formula & symmetry & functional & remark & result & expt. \\
\hline
LiTlI2 & I4/mcm & HSE06 & - & theoretical minimum vertical gap between the valence and conduction bands 2.05 eV & - \\
NaInSe2 & R-3m & r2SCAN+rVV10 & - & theoretical minimum vertical gap between the valence and conduction bands 1.73 eV & - \\
KNa2CuO2 & I4mm & HSE06 & - & theoretical minimum vertical gap between the valence and conduction bands 3.72 eV & - \\
m-LiMnO$_{2}$ & - & r2SCAN+U & - & theoretical minimum vertical gap between the valence and conduction bands 2.08 eV & - \\
LiBeSb & P63mc & HSE06 & - & theoretical minimum vertical gap between the valence and conduction bands 1.77 eV & - \\
AlHTe2 & Pm & HSE06 & - & theoretical minimum vertical gap between the valence and conduction bands 2.22 eV & - \\
AlN & P63/mmc & HSE06 & - & theoretical minimum vertical gap between the valence and conduction bands 6.78 eV; ρ 4.07 g/cc; energy above the convex hull of competing phases 319 meV atom⁻¹ & AlN (F-43m): smallest direct gap 5.93 eV (film, spectroscopic ellipsometry); AlN (hexagonal, P63mc): density 3.2 g/cm³ \\
Mg3WN4 & Fmm2 & HSE06 & - & theoretical minimum vertical gap between the valence and conduction bands 2.37 eV; theoretical E$_{g}$^SOC 2.18 eV & - \\
SrCuAs & P6$_{3}$/mmc, No. 194 & HSE06 & - & theoretical minimum vertical gap between the valence and conduction bands 0.89 eV & - \\
KLiSiF$_{6}$ & F$\bar{4}$3m, No. 216 & HSE06 & - & theoretical minimum vertical gap between the valence and conduction bands 10.44 eV & - \\
NiP$_{8}$ & P1, No. 1 & r2SCAN & - & theoretical minimum vertical gap between the valence and conduction bands 0.79 eV & - \\
TlSmSe$_{2}$ & R$\bar{3}$m, No. 166 & r2SCAN+rVV10 & 4f levels left out & theoretical minimum vertical gap between the valence and conduction bands 2.26 eV & - \\